[DFT-PBEsol] tetragonal MgHf2Ir3(1 0 1) surface in P4/mmm, t_film = 12.0 Å: density of states within about 0.2 eV of the Fermi level = 0.485 states/eV per atom
[DFT-PBEsol] palmierite-type Ba3V2O8, substitutional Ti impurity at the vanadium site, on 1 of 4 sublattice sites: net spin moment of the cell = 1 μB, largest spin moment on one atom = 0.263 μB
[DFT-HSE06] V8W in I4/mmm, (101) surface, 5.7 Å film: density of states within about 0.2 eV of the Fermi level = 0.780 states/eV per atom
[HSE06+D3(BJ)] monoclinic Hf2VSnSe8 in P2/m, 2D form, 2-layer slab (remark: not the ground state): ionization energy = 6.1 eV
[DFT-r2SCAN] YNi2Ga, (11-20) surface slab, ~12 Å thick, indexed on the ordered crystal's axes: work function = 4.1 eV
[DFT-HSE06] orthorhombic Ba2CaF6 in Immm, substitutional Cs impurity at the Ba site, on 1 of 8 sublattice sites: calculated widest gap near the Fermi level = 8.127 eV, calculated gap between filled and empty levels = 0.049 eV, net spin moment of the cell = 1 μB, largest spin moment on one atom = 0.214 μB
[DFT-PBEsol] Sc5Al3 in P4/mmm, neutral Sc-on-Al antisite (site 1 of 2), 32-atom cell, Sc-rich: formation energy = 0.3 eV
[DFT-PBEsol] monoclinic Zn2Ti3O8 in C2/m, neutral Ti vacancy defect (site 1 of 2), 26-atom supercell (remark: doubtful: the cell, or its vacuum, may be too small for this result): calculated widest gap near the Fermi level = 1.666 eV, calculated gap between filled and empty levels = 0.000 eV
[DFT-r2SCAN] cubic ScHfRhZn in F-43m, substitutional Ni impurity at the Rh site, on 1 of 8 sublattice sites: lattice constant a = 6.535 Å, mean distance from the doped site to its 8 nearest neighbours = 2.800 Å, change in volume per atom = -0.501 %
[DFT-PBEsol] monoclinic Cr3N2 in C2/m, substitutional P impurity at the N site (site 2 of 3), on 1 of 18 sublattice sites: substitution energy = 1.2 eV
[DFT-HSE06] monoclinic MnPt3Ni8 in P2/m, neutral Pt vacancy defect (next to 12 Ni), 24-atom supercell: density of states within about 0.4 eV of the Fermi level = 0.336 states/eV per atom, spin polarisation near the Fermi level = -34.36 %, net spin moment of the cell = 25.14 μB, largest spin moment on one atom = 4.126 μB
[PBEsol+DMFT] orthorhombic Mn5CuGe2 in Amm2: largest lasting moment of a d shell in the paramagnet = 2.931 μB, largest instantaneous moment of a d shell = 3.249 μB
[DFT-r2SCAN] tetragonal TaMnIr2 in P4/mmm, substitutional Pt impurity at the Ir site, on 1 of 16 sublattice sites: lattice constant a = 4.043 Å, lattice constant c = 3.652 Å, mean distance from the doped site to its 12 nearest neighbours = 2.781 Å, change in volume per atom = 0.114 %
[WC] orthorhombic ZrAuGa in Pnma, substitutional Pb impurity at the Ga site, on 1 of 8 sublattice sites: calculated gap between filled and empty levels = 0.000 eV
[r2SCAN+D3(BJ)] Zr2TaSe5Te in P1, neutral Se vacancy (site 4 of 5), 36-atom cell, from the pure elements: formation energy = 3.1 eV
[DFT-HSE06] Ti2GaN, (11-20) film, about 9 Å thick (on the ordered crystal's own axes), with Hf for the outermost Ti: calculated band gap = 0.0 eV
[DFT-HSE06] tetragonal RaSr2F6 in I4/mmm, neutral Ra vacancy defect, pure-element reservoirs, 36-atom supercell (remark: doubtful: it includes the strain energy of another functional's geometry): formation energy = 15.0 eV
[DFT-r2SCAN] orthorhombic Cd2HgZnSe4 in Amm2, neutral Hg vacancy defect, pure-element reservoirs, 32-atom supercell: formation energy = 2.4 eV
[DFT-r2SCAN] Hf2NiP in P21/m: lattice constant a = 5.157 Å, lattice constant b = 3.572 Å, lattice constant c = 7.407 Å, density = 11.53 g/cm³, mean distance to the nearest neighbour = 2.473 Å, mean distance from P to its 2 nearest neighbours = 2.286 Å
[evGW@r2SCAN] tetragonal Ba3SiO5 in I4/mcm, substitutional Ge impurity at the O site (next to 6 Ba), on 1 of 20 sublattice sites (remark: doubtful): calculated widest gap near the Fermi level = 2.002 eV, calculated gap between filled and empty levels = 2.002 eV
[DFT-HSE06] Ag2CdGeS4 in I-42m, Zn substituting for Ag, 1 in 8: calculated widest gap near the Fermi level = 1.401 eV, calculated gap between filled and empty levels = 0.000 eV; vs experimental value: undoped Ag2CdGeS4 (Pna21): band gap 2.32 eV (UV/vis/NIR diffuse reflectance)
[DFT-r2SCAN] TaCo2Al in Fm-3m, Mn substituting for Co, 1 in 16 (remark: doubtful): density of states within about 0.4 eV of the Fermi level = 0.235 states/eV per atom, spin polarisation near the Fermi level = 95.22 %, net spin moment of the cell = 14 μB, largest spin moment on one atom = 1.249 μB
[DFT (LDA)] cubic Ba3MgO in Pm-3m: density of states within about 0.4 eV of the Fermi level = 0.964 states/eV per atom
[PET-OMat-S (machine-learned potential)] orthorhombic ZnVO3 in Cmcm: lowest optical phonon at the zone centre (negative if imaginary) = 89.56 cm⁻¹